formula; space group; system; theory; remark; result; experiment
Ni2SiO4 spinel; -; -; r2SCAN0; -; compression modulus 239 GPa; bulk modulus = 233 GPa (spinel (ringwoodite), anhydrous, K' fixed at 4.8)
α-Na2B4O7; -; -; optB88-vdW; -; enthalpy of formation -2.54 eV atom⁻¹; formation enthalpy = -3291 kJ/mol (triclinic, 298 K)
Na3Si17; Fd-3m; -; MS2; -; average volume per atom 19.7 Å³/atom; -
stibnite Sb2S3; -; -; RPBE; it relaxed far from the starting structure; average volume per atom 34.0 Å³/atom; volume = 24.37 Å³/atom (diffraction)
Co3LuB2; No. 191; -; BEEF-vdW; -; "lattice parameter a 4.959 angstrom; length of lattice vector c 3.029 angstrom"; a = 4.959, c = 3.035 Å (diffraction)
HfSrO3; No. 62; -; B3LYP; -; "lattice parameter a 5.850 angstrom; b-axis length 8.226 angstrom; length of lattice vector c 5.808 angstrom"; a = 4.069 Å (perovskite, pseudocubic cell, on the paper's own axes)
InBa2SbSe5; No. 36; -; MS2; -; "lattice parameter a 4.312 angstrom; b-axis length 19.140 angstrom; length of lattice vector c 13.166 angstrom"; a = 4.305, b = 18.968, c = 13.034 Å (153 K, diffraction, on the paper's own axes)
LaPO4; No. 14; single point on the r2SCAN geometry; mTASK; -; calculated band gap 6.20 eV; band gap = 8.7 eV
AlMnCu2 Heusler alloy; No. 225; -; rev-vdW-DF2; -; lattice parameter a 5.897 angstrom; a = 5.953 Å (synchrotron powder X-ray diffraction)
B1 HfC; -; -; B3LYP; -; "elastic stiffness c33 489 GPa; elastic stiffness c44 192 GPa; elastic stiffness c66 192 GPa"; C44 = 180 GPa
alpha-USi2; -; -; optB88-vdW; in its own antiferromagnetic order; net magnetization 0.00 μB per atom; -
wolframite-type WMnO4; -; -; BEEF-vdW; in its own antiferromagnetic order; net magnetization 0.00 μB per atom; -
BaN6; No. 11; r2SCAN-D4 optimized structure; r2SCAN; -; ε_inf 2.95; -
K3SmGa3B12S12I; P6322; -; r2SCAN, corrected for spin-orbit coupling; 4f levels left out; calculated min. direct gap 2.77 eV; optical gap = 2.35 eV (diffuse reflectance)
CdCs2Ge3S8; No. 19; -; BEEF-vdW; -; enthalpy of formation -0.75 eV atom⁻¹; -
B2 IrY; -; -; B3LYP; -; enthalpy of formation -1.12 eV atom⁻¹; formation enthalpy = -132 kJ/mol (powder, direct synthesis calorimetry at 1473 K)
Fe3P; I-4; -; PBE+D3; -; "lattice parameter a 8.937 angstrom; length of lattice vector c 4.328 angstrom"; a = 9.1, c = 4.45 Å (tetragonal)
Ti2Na2As2O; No. 139; -; B3LYP; -; "lattice parameter a 4.097 angstrom; length of lattice vector c 15.383 angstrom"; a = 4.07, c = 15.288 Å (anti-K2NiF4 type)
K2MgC2O6; No. 166; -; vdW-DF2; -; "lattice parameter a 5.231 angstrom; length of lattice vector c 17.566 angstrom"; a = 5.155, c = 17.31 Å (298 K, synchrotron powder XRD)
pyrite-type PtSb2; -; -; rev-vdW-DF2; -; "longitudinal wave velocity vl 4.20 km s⁻¹; shear-wave speed 2.34 km s⁻¹; ΘD 270 K"; Debye temperature = 325 K (single crystal, 300 K, calorimetric, approximate, n-type, n = 2.26e18 cm-3 at 77 K, heat capacity)
sanbornite (BaSi2O5); -; -; HSEsol; of the electrons alone, at long wavelengths; "refractive index 1.61; birefringence Δn 0.0270"; refractive index = 1.617 (sanbornite (β, orthorhombic), at 589 nm, single value for biaxial crystal)
TaAlCa2O6; No. 14; -; PBEsol; -; "lattice parameter a 5.344 angstrom; b-axis length 5.421 angstrom; length of lattice vector c 9.274 angstrom; unit cell parameter beta 125.04 °"; -
tetragonal CsO2; I4/mmm; -; LAK; -; spin moment per O atom 0.33 Bohr magnetons; -
β-Ga2Se3; Cc; -; PBEsol; -; average volume per atom 24.4 Å³/atom; volume = 24.56 Å³/atom (diffraction)
orthorhombic BeSiN2; -; -; HSE06+D3; -; calculated band gap 6.47 eV; -
La3S4; I-43d; -; optB86b-vdW; -; "polycrystalline shear modulus G 35.0 GPa; E_iso 91.9 GPa; isotropic Poisson's ratio 0.314; elastic stiffness c11 131 GPa; elastic stiffness c12 58.1 GPa; elastic stiffness c13 58.1 GPa"; -
tetragonal BiOCl; No. 129; -; MS2; -; calculated band gap 2.71 eV; band gap = 3.2 eV (indirect)
alpha-SnSe; Pnma; -; PET-MAD (a learned potential that was trained on r2SCAN), at its own relaxed structure and not DFT's; -; enthalpy of formation -0.46 eV atom⁻¹; formation enthalpy = -86.4 kJ/mol
CaF2; Fm-3m; -; SCAN; without LO-TO splitting; highest optical phonon frequency at Γ 333 cm-1; highest zone-centre phonon = 323 cm⁻¹ (fluorite, single crystal, 300 K, Raman spectroscopy)
half-Heusler TiNiSn; F-43m; -; optB86b-vdW; -; enthalpy of formation -0.56 eV atom⁻¹; -
fluorite-type SrCl2; -; -; AM05; -; average volume per atom 28.2 Å³/atom; volume = 28.30 Å³/atom (diffraction)
ScGdS3; No. 62; -; r2SCAN0; -; calculated band gap 3.77 eV; band gap = 2.1 eV (optical band gap)